Calculated properties

| Crystal | Space group | System | measured | Theory | Remark | Result |
|---|---|---|---|---|---|---|
| perovskite potassium nickel trifluoride | - | +1.2% uniaxial strain along [110] | - | DFT-PBE | doubtful | electron effective mass 2.28 electron masses |
| cubic strontium titanate | - | +2.4% uniaxial strain along [110] | unstrained SrTiO3 (Pm-3m): smallest direct gap = 3.74 eV (photoelectrolysis quantum efficiency) | LDA (VWN) | - | computed smallest direct gap 2.000 eV |
| orthorhombic TiMo | Cmmm | at 4 GPa | - | revTPSS | - | density of states at the Fermi level 1.151 states/eV per atom; mean Fermi velocity 4.523 10⁵ m/s |
| cubic Cs4CdPb3Br12 | Im-3m | - | - | DFT-PBEsol | doubtful | hole mass (harmonic mean over directions) 0.294 m_e |
| Heusler FeCo2Ge | Fm-3m | - | - | DFT-r2SCAN | - | mean Fermi velocity 9.729 10⁵ m/s; largest spin moment on one atom 3.104 μB |
| Ta3Mo3Ga2C4 | P3m1 | - | - | revTPSS | doubtful: it includes the strain energy of another functional's geometry | formation energy -0.47 eV per atom |
| monoclinic ordered Cs0.2K0.8 | C2/m | on the lattice of CsRb4 | - | DFT-r2SCAN | doubtful | density of states at the Fermi level 0.754 states/eV per atom |
| hexagonal NiAgCu2In2 | P-6m2 | - | - | SevenNet-0 (machine-learned potential) | without LO-TO splitting | highest zone-center phonon 200 cm⁻¹ |
| monoclinic hafnium tetrachloride (HfCl4) | P2/c | - | - | PBE+D3(BJ) | - | static dielectric constant 5.6 |
| rhombohedral SrZnSeTe | R3m | - | - | PET-OMat-S (machine-learned potential) | - | lowest optical phonon at the zone centre (negative if imaginary) 16.81 cm⁻¹ |
| cubic silver tantalate | - | on the lattice of KTaO3 | - | HSE06@PBE | - | computed smallest direct gap 4.132 eV |
| cubic Li2MnCd2Si3 | Pn-3m | - | - | DFT-PBE | - | magnetic moment 0.54 μB per atom |
| tetragonal MnPt4 | I4/mmm | - | - | PET-OMat-S (machine-learned potential) | - | formation energy -0.20 eV per atom |
| orthorhombic silica (SiO2) | C2221 | -1% biaxial strain in the (001) plane | unstrained SiO2 (C2221): volume = 15.08 Å³/atom (diffraction) | CHGNet 0.3.0 (machine-learned potential) | - | volume 15.7 Å³ per atom |
| TaWSe2Te2 | P-6m2 | -1% uniaxial strain along [1-100] | - | rev-vdW-DF2 | - | computed band gap 0.00 eV |
| Li2FeO3 | Cmc21 | - | - | vdW-DF2 | doubtful | hole mass (harmonic mean over directions) 3.730 m_e |